Simulation summary

crystal; space group; system; functional; remark; result; measured
VSn₂S₆; -; freestanding sheet, in-plane ε_xx = ε_yy = +1%; DFT (PBEsol); doubtful; workfunction 5.94 eV; -
Sn₂Sb₂O₅; P-3m1; lattice fixed to that of Ge₂Sb₂O₅; rVV10; -; "nearest-neighbor distance averaged over all atoms 2.359 Å; average distance from the Sn site to its 6 nearest neighbors 2.494 Å"; -
NbWMoSi₆; Imm2; at 8 GPa; DFT (PBE); -; electronic DOS in a window of about ±0.2 eV centered on the Fermi energy 0.246 states/eV per atom; -
Mg₄Zn₃O₇; R-3m; uniaxial strain ∥ [1-100]: +3%; SevenNet-0 (machine-learned potential); -; cell volume per atom 10.0 Å³/atom; -
Sb; Pm-3m; -; DFT-LDA; -; "electronic DOS in a window of about ±0.2 eV centered on the Fermi energy 0.469 states/eV per atom; average electron speed at the Fermi level 16.30 10⁵ m/s"; -
CdMnTe2; Cm; -; r²SCAN0; -; magnetic moment per atom 0.00 Bohr magnetons per atom; -
2H-tungsten diselenide; -; +2% (0001) biaxial strain, out-of-plane dimension fixed; PBE+D3(BJ); -; wavenumber of the lowest-lying optical phonon at the Brillouin zone centre (negative if imaginary) 24.00 cm⁻¹; -
AuCuIn; P6₃/mmc; -; DFT (PBEsol); -; "unit-cell parameter a 4.542 Å; c 5.550 Å; mass density 12.57 g/cm^3; nearest-neighbor distance averaged over all atoms 2.673 Å"; -
Sn2Ge2SSe7; Cm; -; revPBE+D3(BJ); doubtful: it includes the strain energy of another functional's geometry; enthalpy of formation -0.27 eV atom⁻¹; -
SrCaZr₂O₆; Imm2; -; rigid-ion Morse (force field); -; cell volume per atom 13.6 Å³/atom; -
copper(I) bromide-IV; -; +0.75% biaxial strain parallel to (001); r²SCAN+D3(BJ); -; cell volume per atom 21.3 Å³/atom; unstrained CuBr (F-43m): volume 23.03 Å³/atom (diffraction)
MnCoNi₆; P4/mmm; shear strain of +4.5% between the [100] and [001] directions; DFT (PBE); -; calculated VBM–CBM gap 0.00 eV; -
rutile iron(II) fluoride; P4₂/mnm; -; SevenNet-0 (machine-learned potential); -; cell volume per atom 12.8 Å³/atom; volume 12.16 Å³/atom (diffraction)
rutile germanium dioxide; -; +1.6% (001) biaxial strain, out-of-plane dimension fixed; rigid-ion Morse (force field); -; "E(ε) − E(0) 8.635 meV/atom; average in-plane stress (tensile positive) 8.737 GPa"; -
indium antimonide; P6₃/mmc; -; WC; doubtful: it includes the strain energy of another functional's geometry; E − E_WZ 95.14 meV/atom; -
HfZrTi₂O₈; C222; uniaxial strain ∥ [010]: -2%; DFT (PBEsol); -; "longest O bond length in the first coordination shell 2.142 Å; mean ε_trans 0.615 %"; -
Au₄Li; R-3m; -1% biaxial strain parallel to (0001); DFT (PBE); -; cell volume per atom 17.1 Å³/atom; -
Zr₂IrAuSn₂; R3m; -; HSE06@PBE; doubtful: the k-points may have missed a band edge, or a crossing of bands; calculated VBM–CBM gap 1.47 eV; -
LaYPt4Si4; Cmmm; -0.5% uniaxial strain along [100]; r2SCAN meta-GGA; -; "longest Pt bond length in the first coordination shell 2.742 Å; mean ε_trans 0.217 %"; -
CoCu; Cm; -; DFT (PBEsol); -; enthalpy of formation 0.14 eV atom⁻¹; -
HfMoSi; Pnma; -; AM05; -; calculated VBM–CBM gap 0.00 eV; -
PbTiO3; P63/mmc; -; PET-OMat-S (machine-learned potential); -; wavenumber of the lowest-lying optical phonon at the Brillouin zone centre (negative if imaginary) -105.3 cm⁻¹; -
cubic SrF2; Fm-3m; -1.6% biaxial strain in the (110) plane; DFT (PBE); -; calculated minimum direct band gap 7.176 eV; -
NaAlSi; P4/nmm; -0.5% biaxial strain in the (110) plane; PET-OMat-S (machine-learned potential); without LO-TO splitting; top zone-centre optical mode 376 cm⁻¹; -
SnGeSi2O8; Imm2; +1% uniaxial strain along [010]; DFT (PBEsol); -; "reciprocal of the direction-averaged inverse hole effective mass 1.347 m0; E(ε) − E(0) 1.082 meV/atom; applied uniaxial stress (σ > 0 for tension) 4.027 GPa"; -
Ba₂CeRuO₆; Fm-3m; -; SevenNet-0 (machine-learned potential); without LO-TO splitting; top zone-centre optical mode 682 cm⁻¹; -
tetragonal Ba122; I4/mmm; -; DFT (PBE); doubtful; electronic DOS in a window of about ±0.2 eV centered on the Fermi energy 0.680 states/eV per atom; -
CdHgSTe; P4/mmm; -; DFT (PBEsol); -; enthalpy of formation -0.18 eV atom⁻¹; -
V3Hf2Ta3C8; Pm; -; DFT (PBE); -; enthalpy of formation -0.62 eV atom⁻¹; -
Cd₂Zn₃S₃Se₂; R3m; uniaxial strain ∥ [0001]: +1.5%; r²SCANh; -; calculated minimum direct band gap 2.249 eV; -
GaAlN2; R3m; -; PBE0@PBE; -; calculated VBM–CBM gap 4.67 eV; -
AuScBr₄; C2/m; -; DFT-LDA; without LO-TO splitting; top zone-centre optical mode 267 cm⁻¹; -